| Crystal | Space group | Case | Theory | Remark | Result | experiment |
|---|---|---|---|---|---|---|
| BaAg2TiF8 | P2/m, No. 10 | - | DFT-r2SCAN | - | cell volume per atom 16 Å3/atom | - |
| TlCdFI2 | P21/m | - | DFT (LDA) | - | calculated band gap 2.1 eV | - |
| TiHfS3Se | P3m1 | - | rVV10 | - | bulk modulus B0 39 GPa | - |
| NbVCl6 | I4/mmm, No. 139 | - | DFT-PBEsol | not the ground state | cell volume per atom 27 Å3/atom | - |
| antifluorite dirubidium selenide | Fm-3m, No. 225 | - | DFT-r2SCAN | - | cell volume per atom 44 Å3/atom | volume = 42.97 Å³/atom (diffraction) |
| SrGdO4 | Cm, No. 8 | - | DFT-HSE06 | doubtful: the cells may be in different spin or electronic states, so their differences needn't come from the stated change | calculated band gap 2.0 eV | - |
| Li2YSbTeSe3 | Pm | - | PET-OMAD-S (machine-learned potential) | - | cell volume per atom 24 Å3/atom | - |
| SrAg5 | F-43m | on the lattice of LaAg5 | DFT-HSE06 | - | calculated band gap 0.0 eV | - |